DFT results

1. Cr1 Ge1 O5 Tb1 (No. 55): r2SCAN+U highest vibration at Γ, without the longitudinal shift 864 cm⁻¹, share of the strongest infrared line in the strength of all 15 %, strength of the strongest infrared line 878 km/mol per formula unit, strength per volume of all the infrared lines 66.28 km/mol per Å³
2. Mg1 N3 Ta2 (No. 193): r²SCAN highest vibration at Γ, without the longitudinal shift 710 cm⁻¹, lowest optical vibration 104 cm⁻¹, root-mean-square frequency of the vibrations 451 cm⁻¹
3. P2 Se1 Y3 (No. 164): r²SCAN highest vibration at Γ, without the longitudinal shift 319 cm⁻¹
4. LaRuGe2 (P21/m): r²SCAN highest vibration at Γ, without the longitudinal shift 283 cm⁻¹, lowest optical vibration 69 cm⁻¹, frequency of La in step with its own copies 105.1 cm⁻¹
5. α-cristobalite germanium dioxide: r²SCAN highest vibration at Γ, without the longitudinal shift 947 cm⁻¹, share of the strongest infrared line between 770 and 1250 cm⁻¹ in the strength of all 46 %, strength of the strongest infrared line between 770 and 1250 cm⁻¹ 812 km/mol per formula unit, strength per volume of all the infrared lines between 770 and 1250 cm⁻¹ 26.64 km/mol per Å³, strongest infrared line between 770 and 1250 cm⁻¹ 846 cm⁻¹; vs experimental value: GeO2 (rutile-type, P42/mnm): highest zone-centre phonon = 873 cm⁻¹ (300 K, micro-Raman spectroscopy)
6. CaFe3Ti4O12 (Im-3): r2SCAN+U highest vibration at Γ, without the longitudinal shift 748 cm⁻¹
7. Ca1 Cu5 Ga7 (No. 44): r²SCAN highest vibration at Γ, without the longitudinal shift 249 cm⁻¹, lowest optical vibration 66 cm⁻¹, frequency of Ca in step with its own copies 201.8 cm⁻¹
8. YRh5 (P6/mmm): r²SCAN highest vibration at Γ, without the longitudinal shift 273 cm⁻¹, lowest optical vibration -38 cm⁻¹